Simulation summary

compound & space group & case & theory & remark & calculated largest energy gap near the Fermi level [eV] & calculated energy separation between the highest filled and lowest empty states [eV] & lab value \\
\hline
tetragonal HfO$_{2}$ & - & - & LAK & - & 5.475 & 5.475 & HfO2 (monoclinic, P21/c): band gap = 5.7 eV \\
wurtzite CdS & - & Ag substitutional on Cd (Ag$_\text{Cd}$), sublattice concentration 1/18 & r²SCAN+D4 & doubtful: the moment doesn't fit the electron count, so bands are partly filled on this k-mesh & 1.427 & 0.000 & undoped CdS (wurtzite, P63mc): band gap = 2.42 eV (at Γ) \\
GeSiO$_{4}$ & P-42$_{1}$m & neutral Si-on-Ge antisite defect (Si$_\text{Ge}$), 24-atom supercell & DFT (PBEsol) & - & 2.954 & 2.954 & - \\
W3MoS8 & Pmm2 & neutral S vacancy (site 3 of 4), 24-atom cell & hybrid DFT (HSE06) & - & 0.838 & 0.838 & Mo0.25W0.75S2 (alloy, P63/mmc): band gap = 2.27 eV (1 layer, 300 K, scanning tunnelling spectroscopy) \\